Computed values

Crystal & Symmetry & System & Theory & Result & experiment \\
\hline
Cd2HfZrO6 & R3 & - & DFT (PBE) & lattice parameter a 5.640 Å; c lattice constant 14.84 Å & - \\
Ag$_3$Sb & #59 & - & DFT (PBEsol) & lattice parameter a 4.812 Å; b lattice parameter 5.901 Å; c lattice constant 5.247 Å & a = 4.85, b = 5.99, c = 5.24 Å (diffraction, on the paper's own axes) \\
AlB2-type yttrium diboride & #191 & - & r2SCAN meta-GGA & lattice parameter a 3.299 Å; c lattice constant 3.866 Å & a = 3.304, c = 3.846 Å (AlB2 type) \\
HfMoAs4 & Cm & - & DFT (PBEsol) & lattice parameter a 9.324 Å; b lattice parameter 3.354 Å; c lattice constant 7.838 Å & - \\
TiCo$_2$NiSi$_5$ & #44 & - & DFT (PBEsol) & lattice parameter a 3.784 Å; b lattice parameter 11.51 Å; c lattice constant 5.450 Å & - \\
SiGe & #8 & gallium substituting for silicon (Ga$_\text{Si}$) (site 4 of 5), substitution level 1/15 & DFT (PBEsol) & lattice parameter a 6.832 Å; b lattice parameter 3.948 Å; c lattice constant 16.15 Å; mean dopant–neighbour distance over the 4 closest atoms 2.423 Å; ΔV$_{atom}$/V$_{atom}$ 0.526 % & - \\
Ga2Al2PAs3 & R3m & - & DFT-LDA & lattice parameter a 3.934 Å; c lattice constant 38.55 Å & - \\
GeSi$_4$ & #8 & - & DFT (PBEsol) & lattice parameter a 6.702 Å; b lattice parameter 19.36 Å; c lattice constant 3.871 Å & - \\